At the DFT-PBE level, rock salt NdSe shows a volume per atom of 27.4 A^3/atom. When it is measured, the volume is 25.40 Å³/atom (diffraction).

According to DFT-PBEsol, Pb2HgH6 in #139 has a volume per atom of 12.0 A^3/atom.